First-principles data

Measurements on W2B (I4/mcm) find a volume of 12.26 Å³/atom (diffraction). According to PET-MAD-S 1.6 (machine-learned potential), tetragonal W2B (tungsten hemiboride) (I4/mcm) has a volume of 12 Å³ per atom.

At the PBEsol level, Ti2Ru2IrRhAl2 (I4mm) shows a volume of 14 Å³ per atom.

At the rigid-ion Morse (force field) level, Ba2ZrTiO6 (P4/mmm) shows a volume of 14 Å³ per atom.

According to PBEsol, rhombohedral ordered Ga0.6Al0.4As0.6Sb0.4 (R3m) has a volume of 25 Å³ per atom.

Experimentally, CaS (Fm-3m) has a volume of 23.03 Å³/atom (diffraction). At the PET-MAD-S 1.6+D3(BJ) (machine-learned potential) level, rock-salt calcium monosulfide (Fm-3m) shows a volume of 23 Å³ per atom.

According to PBE+D3(BJ), HfTe2 (P-3m1) has a volume of 29 Å³ per atom.

Measurements on CsPbF3 (Pm-3m) find a volume of 21.77 Å³/atom (diffraction). According to PBE, orthorhombic CsPbF3 (caesium lead fluoride) (Amm2) has a volume of 23 Å³ per atom.

According to PBE, Li2TaNbO6 (R-3) has a volume of 11 Å³ per atom.